Within DD-r²SCANH, SmBiW2O9 in Pnma (on the r2SCAN structure) (remark: 4f levels left out) is found to have a calculated least direct gap of 5.36 eV.
orthorhombic CsDyZnTe₃ in No. 63 was studied in r²SCAN+rVV10, corrected for spin-orbit coupling (remark: 4f levels left out), where its calculated least direct gap equals 1.46 eV. In the lab, it shows a band gap of 2.12 eV (approximate value).
Within HSE06+D3, LiCa3OsO6 in R-3c is found to have a calculated least direct gap of 2.66 eV.
Within HISS, α-K₂Hg₃Sn₂S₈ (at the r2SCAN+rVV10 geometry) is found to have a calculated least direct gap of 3.37 eV.
rhombohedral cesium iodate in No. 160 was studied in vdW-DF3-opt2, where its calculated least direct gap equals 2.77 eV. When it is measured, the band gap is 4.2 eV (powder).
delafossite copper indium oxide was studied in PBE+D3, where its calculated least direct gap equals 0.68 eV.
Within B3LYP, orthorhombic perovskite NaOsO₃ is found to have a calculated least direct gap of 1.97 eV. In experiments on it, the band gap is 0.1 eV (extrapolated to 0 K, by optical conductivity).
scheelite-type BaWO4 in I41/a was studied in LAK, where its calculated least direct gap equals 5.41 eV.
K4Nb6O17 in Pna21 was studied in r²SCAN0, where its calculated least direct gap equals 5.52 eV. As measured, it has a band gap of 3.3 eV (layered photocatalyst).
Within r²SCANh, orthorhombic La₃LuSe₆ in No. 58 is found to have a calculated least direct gap of 1.23 eV. Experiment gives it a band gap of 1.26 eV (powder, diffuse reflectance).
Within r²SCANh, h-YMO in No. 185 is found to have a calculated least direct gap of 2.08 eV. In experiments on YMnO3 (P63cm), the optical gap is 1.28 eV (hexagonal, single crystal, 298 K, absorption edge).
Within QSGW, defect chalcopyrite CdIn2Te4 in I-4 (on the r2SCAN+rVV10 structure) is found to have a calculated least direct gap of 2.11 eV. Experimentally, it has a smallest direct gap of 1.25 eV (293 K, unpolarized, optical absorption).